Computed values

α-Bi₂Mg₃ by SevenNet-l3i5+D3(BJ) (machine-learned potential) → bulk modulus 46 GPa; vs experimental value: bulk modulus = 38.4 GPa (resonant ultrasound spectroscopy)
Zr2Zn (I4/mmm) by PBE → resistivity times mean free path, ρλ (mean over directions) 10.35 10⁻¹⁶ Ω m², resistivity times mean free path, ρλ (in the basal plane) 9.333 10⁻¹⁶ Ω m², Poisson's ratio (Hill average) 0.340, longitudinal speed of sound in a polycrystal 4.652 km/s, transverse speed of sound in a polycrystal 2.289 km/s, elastic Debye temperature 279.5 K
Al2Pb (I4/mmm) by PBE+D3(BJ) → energy of formation 0.2 eV/atom
Co3GaN (Pm-3m), on the lattice of Cr3GaN by PBEsol → elastic constant C44 75.74 GPa, largest spin moment on one atom 0.906 μB, Poisson's ratio (Hill average) 0.284, longitudinal speed of sound in a polycrystal 6.038 km/s, transverse speed of sound in a polycrystal 3.315 km/s, elastic Debye temperature 498.1 K
Cu3ZnO4 (Pmm2) by r2SCAN (remark: doubtful: it includes the strain energy of another functional's geometry) → energy of formation -0.8 eV/atom
Al6P3As2Sb (C2) by PBEsol → hole mass (harmonic mean over directions) 0.275 m_e
rhombohedral CdCrS₂ (R3m) by r2SCAN → net moment 1.0 μB/atom
Nb2VN3 (P-6m2) by PET-OMat-S (machine-learned potential) → volume 10 Å³/atom
hexagonal IrMo (P6̄m2) by PBE → energy of formation -0.2 eV/atom
WC-type NbN (P-6m2), +1% uniaxial strain along [0001], other dimensions held by LDA → lowest optical phonon at the zone centre (negative if imaginary) 524.2 cm⁻¹
cubic NbO₃Sn (Pm3̄m) by MACE-MPA-0 (machine-learned potential) → energy of formation -2.0 eV/atom
tetragonal CuF₈Na₄Ni (I4/mcm) by PBE+U → lattice constant a 5.674 Å, lattice constant c 23.45 Å
hexagonal ordered Si₀.₅Sn₀.₅ (P6̄m2) by r2SCAN → shear modulus (Hill average) 41.40 GPa, Young's modulus (Hill average) 101.9 GPa, elastic constant C11 126.8 GPa, elastic constant C12 37.48 GPa, elastic constant C13 23.05 GPa
monoclinic O₄SiTi (C2), +4.5% uniaxial strain along [001], other dimensions held by PBEsol → energy relative to the unstrained cell 9.642 meV/atom, uniaxial stress, positive in tension 4.492 GPa
tetragonal NiPtRu₂ (P4/mmm), on the lattice of Fe2PtNi by RPBE → calculated band gap 0.0 eV
orthorhombic CdHgTe₃Zn (Imm2), -1.5% biaxial strain in the (001) plane by GLLB-SC → mean electron mass 0.05 m_e
4H-CSi (P6₃mc), -2.4% biaxial strain in the (0001) plane, other dimensions held by PBE → mean electron mass 0.35 m_e; vs experimental value: unstrained CSi (4H, P63mc): electron mass = 0.36 m_e (300 K)
PbHfO2S (P4/mmm), at 12 GPa by PBE → volume 16 Å³/atom
tetragonal KLaNb₂O₆ (P4/mmm), +3.6% shear strain between [001] and [100] by r2SCAN → mean distance to the nearest neighbour 2.166 Å, shortest distance from Nb to its first shell of neighbours 1.987 Å, longest distance from Nb to its first shell of neighbours 2.034 Å
BiAsSe2Te, sheet, +1% biaxial strain in its plane by HSE03 → calculated smallest direct gap 1.448 eV
tetragonal CoPtTi₂ (P4/mmm) by PBEsol (remark: doubtful) → mean Fermi velocity 3.042 10⁵ m/s
tetragonal LaNaO₆Sn₂ (I4̄2m) by BLYP → energy of formation -2.0 eV/atom
Cr2O3 (R-3c), -0.5% biaxial strain in the (0001) plane by PBEsol+U → net moment 0.0 μB/atom
L12 Au3Ni (Pm-3m), at 4 GPa by PBE (remark: doubtful) → density of states within about 0.2 eV of the Fermi level 0.621 states/eV per atom
HfZrO4 (P-4m2) by HSE06@PBE → calculated band gap 6.3 eV
wurtzite BeO (P63mc), +2.4% biaxial strain in the (10-10) plane, other dimensions held by MACE-MPA-0 (machine-learned potential) (remark: without LO-TO splitting) → top optical phonon 834 cm-1; vs experimental value: unstrained BeO (bromellite, P63mc): highest zone-centre phonon = 1097 cm⁻¹ (Raman)
hexagonal Al₅Nb (P6₃22) by r2SCAN → volume 16 Å³/atom
TaNO (C2/m) by PBEsol → mean electron mass 1.17 m_e
CaGaGeH (P3m1), +1% biaxial strain in the (0001) plane by HSE06@PBE → calculated band gap 0.9 eV
S₈SnZr₃, nanosheet by PBE → work function 6.5 eV
In2Ge2O7 (Fd-3m) by LDA (remark: doubtful) → hole mass (harmonic mean over directions) 1.806 m_e
orthorhombic MnO₄Se (Cmcm) by LDA+U (remark: doubtful: it includes the strain energy of another functional's geometry) → energy relative to the Pnma structure -4.65 meV/atom